Calculations on M'-YTaO4 (P2/c) (on the r2SCAN structure) with G₀W₀@HSE06 yield a calculated E_g of 6.68 eV. Experiment gives it an optical gap of 5.1 eV (at an unstated temperature, from absorption and luminescence, on a powder).
With hybrid DFT (HSE06), we obtain for cubic barium stannate (Pm-3m, #221) a calculated E_g of 2.59 eV. In the lab, it shows a band gap of 3.0 eV (cubic perovskite, indirect, approximate).
With G₀W₀@HSE06, we obtain for MgO (Fm-3m) (on the r2SCAN structure) a calculated E_g of 8.48 eV. In the lab, it shows a band gap of 7.5 eV (rocksalt, direct).
Calculations on Ba2BiInSe5 (Cmc21, #36) (cell and ions relaxed in r2SCAN+rVV10) with G₀W₀@r2SCAN yield a calculated E_g of 2.08 eV. Experimentally, Ba2BiInSe5 (Cmc21) has an optical gap of 1.4 eV (powder, 298 K, diffuse reflectance).
With B3LYP, we obtain for cubic magnesium stannide a calculated E_g of 0.55 eV. Experimentally, it has a band gap of 0.32 eV (antifluorite).
Calculations on dithallium tritelluride (Cc, #9) (cell and ions relaxed in r2SCAN+rVV10) with CAM-B3LYP yield a calculated E_g of 2.84 eV. Experimentally, Tl2Te3 (C2/c) has a band gap of 0.68 eV.
Calculations on GdFeO3-type barium zirconium sulfide (cell and ions relaxed in r2SCAN+rVV10) with G₀W₀@HSE06 yield a calculated E_g of 2.24 eV. As measured, it has a band gap of 1.78 eV (powder, diffuse reflectance).
With hybrid DFT (HSE06), we obtain for bismuth tellurochloride (P63mc, #186) a calculated E_g of 2.05 eV. Experimentally, it has a band gap of 0.77 eV (an absorption edge that doping may raise slightly, at 5 K, by infrared transmission, on thin flakes).
Calculations on BGSe (Pc, #7) with r2SCAN+D4 yield a calculated E_g of 2.14 eV. When BaGa4Se7 (Pc) is measured, the band gap is 2.64 eV.
With r2SCANh, we obtain for CsLu7Se11 (Cmce, #64) (cell and ions relaxed in r2SCAN+rVV10) a calculated E_g of 2.34 eV.
With HSE06, corrected for spin-orbit coupling, we obtain for corundum-type Mg4Ta2O9 a calculated E_g of 5.97 eV.
With r2SCAN0, we obtain for K2AgVS4 (Fddd) (on the r2SCAN+rVV10 structure) a calculated E_g of 3.21 eV.
With LC-ωPBE, we obtain for arsenic triiodide (R-3, #148) (cell and ions relaxed in r2SCAN+rVV10) a calculated E_g of 7.14 eV. As measured, AsI3 (R-3) has a band gap of 2.31 eV (90 K, indirect, optical absorption).
Calculations on Li2MoO3(TeO3) (P21/c) (on the r2SCAN structure) with G₀W₀@r2SCAN yield a calculated E_g of 5.18 eV.
Calculations on c-hafnium(IV) nitride with DFT (PBEsol) yield a calculated E_g of 1.02 eV. When Hf3N4 (I-43d) is measured, the band gap is 1.8 eV (at an unstated temperature, by x-ray absorption and emission).
With an optimally tuned hybrid with spin-orbit coupling, we obtain for Cs2HgSn3S8 (P212121) (on the r2SCAN+rVV10 structure) a calculated E_g of 3.20 eV. In the lab, it shows a band gap of 2.72 eV (orthorhombic).